We ran PBE on the Ga2AsSb(11-20) surface (P3m1, No. 156) (10.6 Å film) and found that its theoretical E_g is 0.71 eV. Measurements on bulk GaAs0.5Sb0.5 (alloy, F-43m) find a band gap of 0.81 eV.
When Zn2SO (P-4m2, No. 115) is calculated with PBE, the theoretical E_g is 0.55 eV. Experiment gives ZnO0.5S0.5 (alloy) a band gap of 2.6 eV (film).
We ran PBE+D4 on the (11-20) surface of PbSb2O6-type CaSb2O6 (P-31m) (5.3 Å film) and found that its theoretical E_g is 1.75 eV. Experimentally, bulk CaSb2O6 (layered structure, P-31m) has a band gap of 3.6 eV.
When a (010) slab of titanium dioxide (TiO2) (Pnma, No. 62) (3.7 Å film) is calculated with HSE06, the theoretical E_g is 5.19 eV. As measured, bulk TiO2 (anatase, I41/amd) has a band gap of 3.2 eV.
We ran HSEsol on the rutile tin dioxide(100) surface (P42/mnm, No. 136) (4.8 Å film) and found that its theoretical E_g is 3.25 eV. Experiment gives bulk SnO2 (P42/mnm) a band gap of 3.6 eV (300 K, optical).
When In2GaAl2P2As3 (Pm, No. 6) is calculated with PBE0, the theoretical E_g is 2.38 eV.
When the gamma-titanium aluminide(110) surface (10.0 Å film) is calculated with PBE, the theoretical E_g is 0.00 eV. Measurements on bulk TiAl (phase not stated) find a band gap of 0 eV (metallic, no gap).
We ran r²SCAN+rVV10 on the monoclinic dicopper tin trisulfide(010) surface (11.4 Å film) and found that its theoretical E_g is 0.28 eV.
We ran rSCAN on tungsten trioxide (WO3) (P4/nmm, No. 129) and found that its theoretical E_g is 0.88 eV. Experimentally, WO3 (P21/c) has a band gap of 2.7 eV.
We ran PBE on the (11-20) surface of Mo2C (P-3m1) (7.7 Å film) and found that its theoretical E_g is 0.00 eV. When bulk Mo2C (phase not stated) is measured, the band gap is 0 eV (a metal, no gap).
When the RbKCl2(110) surface (P4/mmm, No. 123) (6.3 Å film) is calculated with HSEsol, the theoretical E_g is 6.03 eV.
When the Ge4S3Se5(100) surface (C2, No. 5) (10.2 Å film) is calculated with PBE, the theoretical E_g is 1.32 eV.